Q: What does PBE+D3(BJ) give for monoclinic WPtS4 (P2/m, monoclinic)?
A: The formation energy from the elements is -0.4 eV per atom.

Q: What does PBE give for monoclinic Na2CO3 (C2/m, monoclinic) (+0.75% biaxial strain in the (001) plane)?
A: The first-shell O bond distance (max.) is 1.303 angstrom and the out-of-plane strain ε⊥ for the (001) orientation is -0.717 %.

Q: What does PBE give for trigonal Ru2Ir (P-3m1, trigonal)?
A: The ρλ figure of merit for c-axis transport is 6.112 10⁻¹⁶ Ω m².

Q: What does PBE give for KCuZrS3 (Cmcm)?
A: The computed Eg (direct) is 0.639 eV.
When KCuZrS3 (Cmcm) is measured, the optical gap is 1.4 eV (at an unstated temperature, by diffuse reflectance, on a powder).